## silver lead rhenium oxide (AgPb2ReO6) (P-1)
HSE06 results
calculated electronic band gap: 3.16 eV

## Na3PS4 (P-43m)
HSE06 results
calculated electronic band gap: 4.33 eV
lab value: Na3PS4 (P-421c): band gap = 4.05 eV (powder, UV-vis diffuse reflectance)

## BaSrOI2 (Ima2)
HSE06 results
calculated electronic band gap: 4.11 eV

## rock-salt TlBr (Fm-3m)
HSE06 results
calculated electronic band gap: 2.69 eV
lab value: TlBr (CsCl type, Pm-3m): band gap = 2.68 eV (indirect)

## iron aluminum oxide (Fe3AlO6) (R3)
HSE06 results
calculated electronic band gap: 3.41 eV

## manganese hafnium nitride (MnHfN2) (P3m1)
r2SCAN+rVV10 results
calculated electronic band gap: 1.18 eV

## demicheleite-(Cl) (BiSCl)
HSE06+D3 results
calculated electronic band gap: 2.47 eV
lab value: band gap = 1.9 eV (powder)

## LaTeCl (P4/nmm)
DD-r2SCANH with spin-orbit coupling results
calculated electronic band gap: 1.27 eV

## barium fluoride (BaF2) (P4/nmm)
r2SCAN results
calculated electronic band gap: 7.04 eV
lab value: BaF2 (Fm-3m): band gap = 10.5 eV

## SbSeBr (Pnma)
HSE06 results
calculated electronic band gap: 1.89 eV
lab value: band gap = 1.84 eV (SbSI type)

## LiCa2F5 (C2/c)
PBE results
calculated electronic band gap: 7.58 eV

## ordered Cs0.75Rb0.25I (Pm-3m)
HSE06 results
calculated electronic band gap: 4.91 eV